DFT results

InBSb2 (R3m), at 1.5 GPa | optB88-vdW | volume: 26.7 Å³ per atom
ScHf3Al12 (P4mm), -3% [001] uniaxial strain | GGA-PBE | volume: 17.0 Å³ per atom
Mg3Zn5O8 (Pm), +1% uniaxial strain along [001] | MACE-MPA-0 (machine-learned potential) | volume: 12.3 Å³ per atom
ScV2N2Br (P-6m2) | optB88-vdW | volume: 13.2 Å³ per atom
MnTe2 (Pa-3), +1.5% biaxial strain in the (110) plane | MACE-MPA-0 (machine-learned potential) | volume: 25.7 Å³ per atom [measured: unstrained MnTe2 (Pa-3): volume = 27.89 Å³/atom (diffraction)]
InGaS3 (R32), +1.6% (0001) biaxial strain | SevenNet-l3i5 (machine-learned potential) | volume: 21.3 Å³ per atom
CoZn (P-6m2) | GGA-PBEsol | volume: 11.7 Å³ per atom
HfTi3C2N2 (Pmm2), +3% uniaxial strain along [010] | GFN1-xTB (tight binding) | volume: 10.1 Å³ per atom